Calculated properties

CaAl2HfO6 (Imm2) | MACE-MPA-0 (machine-learned potential) | E_f -3.3 eV per atom
ordered NiAsS1.5Se1.5 (R3) | optB88-vdW (remark: doubtful: the cell's symmetry or starting geometry may have kept it from a lower structure) | E_f -0.1 eV per atom
CdTaVO6 (P-1), P-1-type order, 67% pairs of dissimilar atoms | GGA-PBEsol | E_f -2.3 eV per atom
AlBN2 (Cm) | rev-vdW-DF2 | E_f -1.1 eV per atom
Li2Sr (Fd-3m) | r²SCAN | E_f 0.0 eV per atom
ordered Ta0.5Nb0.5N (P3m1) | PET-OMAD-S (machine-learned potential) | E_f -0.9 eV per atom
AlTaO4 (C2/m) | MACE-MPA-0+D3(BJ) (machine-learned potential) | E_f -3.1 eV per atom
KNi2PBr (I4mm) | WC | E_f -0.5 eV per atom
Ge9C (Cm) | GGA-PBE | E_f 0.2 eV per atom
Mn2Rh3Au3 (P-4m2) | GGA-PBEsol | E_f 0.0 eV per atom
ordered TaSi1.5Ge0.5C2 (P3m1) | GGA-PBE (remark: doubtful: it includes the strain energy of another functional's geometry) | E_f 0.0 eV per atom
WTiMo2S8 (Pm) | PET-MAD-S 1.6 (machine-learned potential) (remark: doubtful: it includes the strain energy of another functional's geometry) | E_f -0.9 eV per atom
ordered Sr0.5Ba0.5ZrO3 (Pmm2) | WC (remark: doubtful: it includes the strain energy of another functional's geometry) | E_f -3.4 eV per atom
ordered Ga0.5In0.5Sb (F-43m) | r²SCAN (remark: doubtful: it includes the strain energy of another functional's geometry) | E_f -0.2 eV per atom
HfNb3Ge4 (Pmmn) | GGA-PBE (remark: doubtful: it includes the strain energy of another functional's geometry) | E_f -0.3 eV per atom
SrSnBr4 (P4/nmm) | r2SCAN+rVV10 (remark: doubtful: it includes the strain energy of another functional's geometry) | E_f -1.7 eV per atom
ordered ScSbSe0.5S0.5Te2 (Imm2) | GGA-PBEsol | E_f -0.5 eV per atom
TiO2 (P6222) | MACE-MPA-0 (machine-learned potential) | E_f -3.2 eV per atom [experimental value: TiO2 (phase not stated): formation enthalpy -944.7 kJ/mol (298 K)]
RuIr2Si6 (P-3m1) | MACE-MPA-0 (machine-learned potential) | E_f -0.4 eV per atom
Sc4InGaN6 (C2/m) | GGA-PBE | E_f -1.2 eV per atom
LaBiTi2O6 (P4/mmm) | GGA-PBE | E_f -2.6 eV per atom
Ta2WC3 (Cmcm) | GGA-PBEsol | E_f -0.4 eV per atom
Pb2In2O5 (Ima2) | PBEsol+D3(BJ) | E_f -1.4 eV per atom
MoO2 (P-3m1) | rev-vdW-DF2 | E_f -1.8 eV per atom [experimental value: MoO2 (P21/c): formation enthalpy -587.9 kJ/mol (298 K, Kubaschewski thermochemical tables)]
B20 RuSi | GGA-PBE | E_f -0.6 eV per atom [experimental value: RuSi (phase not stated): formation enthalpy -67 kJ/mol (298 K)]
ordered ZrGe0.5Si0.5O4 (I-4) | r²SCAN | E_f -3.1 eV per atom
InGa4Sb5 (I-4m2) | r²SCAN | E_f -0.2 eV per atom
LiScO2 (P41212) | LDA | E_f -3.1 eV per atom
ordered Ge0.25Si0.75O2 (C2) | GGA-PBEsol | E_f -2.5 eV per atom
H2CdO2 (P-3m1) | r2SCAN+D4 | E_f -1.2 eV per atom [experimental value: formation enthalpy -561 kJ/mol, or -1.16 eV/atom (hexagonal, 298 K)]
ordered In0.5Ga0.5S0.5Se0.5 (R3m) | rev-vdW-DF2 | E_f -0.6 eV per atom
BiGaSe2Te (R3m) | PBE+D3(BJ) | E_f -0.3 eV per atom